We ran PBEsol on monoclinic ZrTi2PdSi4 (#6) and found that its volume per atom is 15 Å³/atom.
When monoclinic Hf2S3Te (#12) (+1% uniaxial strain along [010]) is calculated with r2SCAN+D3(BJ), the volume per atom is 25 Å³/atom.
When trigonal Pt3SSe5 (#157) (+1% uniaxial strain along [11-20]) is calculated with r2SCAN+D3(BJ), the unit cell dimension a is 6.409 Å, the lattice parameter c is 5.181 Å, the density is 9.062 g/cm³, the average nearest-neighbor distance is 2.467 Å, the smallest first-neighbour distance of sulfur is 2.414 Å and the longest S–neighbour distance in the first coordination sphere is 2.422 Å.
When rhombohedral RbGeCl3 (#148) is calculated with HSE06, the me* is 0.92 m_0.
When monoclinic Pb4S3Te (#12) is calculated with r2SCAN (remark: doubtful), the me* is 0.16 m_0.
We ran TASK on orthorhombic Ni3Co3Ga2 (#47) (+3.6% biaxial strain in the (001) plane, other dimensions held) and found that its calculated band gap is 0.0 eV.
We ran rVV10+SOC on monoclinic Ce2IrGe (#11) (on the lattice of La2IrGe) and found that its magnetic moment is 0.2 μ_B/atom.
When monoclinic Al2SeS (#11) (on the lattice of Ga2SeS) is calculated with PET-OMAD-S+D3(BJ) (machine-learned potential), the bulk elastic modulus is 45 GPa.
When orthorhombic Ca4Pd3Zn (#25) is calculated with OFR2, the electronic density of states near the Fermi level (within about 0.2 eV) is 0.469 states/eV per atom.
When tetragonal YRu2GeP (#107) is calculated with HISS, the volume per atom is 16 Å³/atom.
We ran LDA on cubic ReNi7 (#225) (remark: doubtful) and found that its E_f is 0.0 eV/atom.
When rock-salt PbTe (#225) is calculated with rSCAN, the volume per atom is 35 Å³/atom. As measured, PbTe (Fm-3m) has a volume of 33.61 Å³/atom (298 K, diffraction).
We ran AM05 on tetragonal Ti4AgAl5 (#123) (+2.4% uniaxial strain along [001]) and found that its calculated band gap is 0.0 eV.
We ran LAK on monoclinic MoPdSe4 (#14) (remark: doubtful: it includes the strain energy of another functional's geometry) and found that its E_f is -0.2 eV/atom.
When tetragonal Rb2CdTiO4 (#82) is calculated with r2SCAN+D3(BJ), the static dielectric constant κ is 11.
We ran r2SCAN on cubic YTiF6 (#225) (+0.5% biaxial strain in the (110) plane) and found that its max. atomic spin moment ms is 0.902 Bohr magnetons.